DFT results

Calculations on In6As3SbP2 in P31m (ε_[0001] = -3%, uniaxial) with r2SCAN yield a calculated band gap of 0.40 eV.
Calculations on double perovskite Sc2MnNiO6 with PBE+U yield a lattice constant a of 5.047 Å, a lattice constant b of 5.381 Å, a lattice constant c of 8.988 Å and a β of the conventional cell of 123.3 °. Experimentally, Sc2MnNiO6 (P21/c) has a = 4.999 Å (295 K, synchrotron powder XRD, on the paper's own axes).
Calculations on GdFe6Ag2Sn4 in P6/mmm with PBE+U yield a volume of 17.1 Å³ per atom.
With PBE, we obtain for PbSnSSe in P4/mmm (-1% uniaxial strain along [110]) a calculated band gap of 0.00 eV.
Calculations on Sn2GeS3 in P-3m1 with PBE yield a lowest optical phonon at the zone centre (negative if imaginary) of -82.62 cm⁻¹.
Calculations on CsLiSO in P3m1 with GW (G₀W₀@PBE) yield a calculated smallest direct gap of 2.500 eV.
Calculations on InPS4 in I-4 ((001) plane strained biaxially by +2%) with GW (G₀W₀@PBE) yield a calculated smallest direct gap of 3.800 eV. As measured, unstrained InPS4 (I-4) has a band gap of 3.44 eV.
Calculations on BaSrIn2O5 in Cc (ε_[100] = +0.5%, uniaxial) with r2SCAN yield a calculated band gap of 1.47 eV.
Calculations on GaIn3N4 in P-43m with r²SCAN0 yield a calculated band gap of 1.93 eV.
With PBE+D3, we obtain for BeCd2ZnSe4 in Pm ((100) plane strained biaxially by +0.75%) a mean electron mass of 0.11 electron masses.
With PBEsol, we obtain for RuIr in P4/mmm (+0.75% biaxial strain in the (001) plane) a volume of 13.8 Å³ per atom.
With HSE06+D3(BJ), we obtain for Cd3S2Se in P-3m1 a calculated smallest direct gap of 1.423 eV.
With r²SCAN+rVV10, we obtain for a sheet of Hf2TiSe6 (uniaxial strain of +2% parallel to the shortest primitive vector) an electron affinity of 5.36 eV.
With PBE, we obtain for Ti2AgCu3Al2 in Pm a volume of 14.9 Å³ per atom.
With SevenNet-0 (machine-learned potential), we obtain for ZnHgS2 in P-4m2 (ε_[100] = +1.5%, uniaxial) an energy relative to the unstrained cell of 0.890 meV/atom and a uniaxial stress, positive in tension of 0.805 GPa.
With PBEsol, we obtain for ZrCrN2 in P-3m1 (remark: not the ground state) a longitudinal speed of sound in a polycrystal of 7.999 km/s, a transverse speed of sound in a polycrystal of 4.674 km/s and an elastic Debye temperature of 707.4 K.